Computed values

SiO2 [#9], biaxial ε∥ = -0.75%, (001) plane by HSE06 -> atomic volume 15.4 A^3/atom [expt.: unstrained SiO2 (Cc): volume = 14.74 Å³/atom (diffraction)]
MgPd5Sn [#123] by HSE06 -> atomic volume 16.9 A^3/atom
Ni2PtCu4Al3 [#156], at a pressure of 4 GPa by r2SCAN -> atomic volume 13.5 A^3/atom
Ta2MnNi [P4/mmm] by SOGGA -> atomic volume 13.9 A^3/atom
K3Rb2AuO2Te [P-4m2] by TM -> atomic volume 31.1 A^3/atom
Cu3AsS4 [#121], biaxial ε∥ = -1.2%, (100) plane by PET-OMAD-S (machine-learned potential) -> atomic volume 17.6 A^3/atom [expt.: unstrained Cu3AsS4 (Pmn21): volume = 18.27 Å³/atom (diffraction)]
WS3 [#14] by PBEsol -> atomic volume 24.1 A^3/atom
Rh5Cu2 [Immm], -1.2% uniaxial strain along [001] by PBEsol -> atomic volume 12.9 A^3/atom
SrAg2SeTe [P3m1], -3% biaxial strain in the (10-10) plane by rev-vdW-DF2 -> atomic volume 26.6 A^3/atom
ordered ZrSi0.5Ge0.5 [#225], at a pressure of 12 GPa by r2SCAN -> atomic volume 17.1 A^3/atom
Cs2SO3 [#164] by PBEsol -> atomic volume 23.0 A^3/atom
AuPbBi [#156] by PBEsol -> atomic volume 28.1 A^3/atom